Computed values

We ran MACE-MPA-0 (machine-learned potential) on SrNiMnGe2 [I-4m2] (-0.5% biaxial strain in the (110) plane) and found that its V/N is 18.6 A^3/atom. When Ag₃AuSe₂ [R32] is calculated with PBEsol, the V/N is 21.3 A^3/atom. When Ag3AuSe2 (I4132) is measured, the volume is 20.52 Å³/atom (diffraction). When VNbCN [C2/m] is calculated with r2SCAN, the V/N is 10.1 A^3/atom. When Zn5HgSe3Te3 [P3m1] (at 0.5 GPa) is calculated with Stillinger-Weber (force field), the V/N is 26.2 A^3/atom. We ran PET-OMAD-S+D3(BJ) (machine-learned potential) on K2NiF4-type Ca₂GeO₄ [I4/mmm] (+0.5% [110] uniaxial strain) and found that its V/N is 11.4 A^3/atom. When unstrained Ca2GeO4 (Pnma) is measured, the volume is 14.46 Å³/atom (295 K, diffraction). When Cu2O [Imma] (+0.5% biaxial strain in the (010) plane) is calculated with PBEsol, the V/N is 12.6 A^3/atom. As measured, unstrained Cu2O (Pn-3m) has a volume of 12.97 Å³/atom (diffraction). When C₇H₇BrN₂S [P1̄] is calculated with rVV10, the V/N is 11.6 A^3/atom. Experiment gives it a volume of 11.90 Å³/atom (100 K, diffraction). When MgTaIr₂ [P4/mmm] is calculated with PBEsol+SOC, the V/N is 15.5 A^3/atom. We ran PET-MAD-S 1.6 (machine-learned potential) on Ca₂N₂Br [C2/c] and found that its V/N is 18.2 A^3/atom. When Mo₃IrPtAl₃ [R3] is calculated with MACE-MPA-0 (machine-learned potential), the V/N is 15.0 A^3/atom. We ran r2SCAN on VCr₂InB₄ [Pmmm] and found that its V/N is 9.6 A^3/atom. We ran HSE06 on PbCd₄Se₅ [Imm2] (-4.5% [001] uniaxial strain) and found that its V/N is 30.7 A^3/atom. We ran HSE06 on In₃VO₇ [R3m] and found that its V/N is 14.8 A^3/atom. We ran LAK on ZrTiNi₂Si₂ [R3m] and found that its V/N is 15.7 A^3/atom. We ran MACE-MPA-0 (machine-learned potential) on SmYCo [Immm] (under biaxial strain of -1% in the (100) plane) and found that its V/N is 24.8 A^3/atom. When Pb₃ZrTi₂O₉ [Pm] is calculated with MACE-MPA-0 (machine-learned potential), the V/N is 14.8 A^3/atom. We ran HSE06 on ZrGe2 [P6222] and found that its V/N is 17.9 A^3/atom. Experiment gives ZrGe2 (Cmcm) a volume of 17.78 Å³/atom (diffraction). We ran PBEsol on In₂AlGaSe₄ [P1] (under biaxial strain of +0.8% in the (010) plane) and found that its V/N is 26.0 A^3/atom. When MoP [P6₃/mmc] (under biaxial strain of +1% in the (0001) plane) is calculated with PBEsol, the V/N is 14.3 A^3/atom. In experiments on unstrained MoP (P-6m2), the volume is 14.35 Å³/atom (diffraction). When Sn7Ge7Si2 [P3m1] is calculated with PET-MAD-S 1.6 (machine-learned potential), the V/N is 27.9 A^3/atom. When Ti₆RhPd [Pm3̄] is calculated with r2SCAN, the V/N is 15.8 A^3/atom. We ran r2SCAN on ScCrW₄ [Cm] (under 1.5 GPa) and found that its V/N is 15.7 A^3/atom. We ran HSE06 on RhPdBi [P4/nmm] and found that its V/N is 18.6 A^3/atom. When C₂₂H₁₆N₂ [P2₁/c] is calculated with PET-OMAD-S+D3(BJ) (machine-learned potential), the V/N is 9.6 A^3/atom. Measurements on C22H16N2 (P21/c) find a volume of 10.29 Å³/atom (120 K, diffraction). When La₇YO₁₂ [Pm] (under biaxial strain of -0.8% in the (001) plane) is calculated with HSE06, the V/N is 15.3 A^3/atom. We ran r2SCAN on Sc₃Tl [Pm3̄m] and found that its V/N is 23.1 A^3/atom. We ran PBEsol on Al₅PtCo₂ [I4/mmm] and found that its V/N is 13.1 A^3/atom. When Mn2CrSiS6 [R3] is calculated with r2SCAN, the V/N is 17.6 A^3/atom. We ran r2SCAN on Y4BiTe3 [P2/c] and found that its V/N is 29.9 A^3/atom. We ran PET-MAD-S 1.6 (machine-learned potential) on TaW₄MoC₆ [P3m1] and found that its V/N is 13.0 A^3/atom. When HT-TiPtGe [Pnma] (under biaxial strain of -1.5% in the (001) plane) is calculated with PET-OMat-S (machine-learned potential), the V/N is 15.6 A^3/atom. We ran PBEsol on MgGa2O4 [Pnma] and found that its V/N is 9.5 A^3/atom.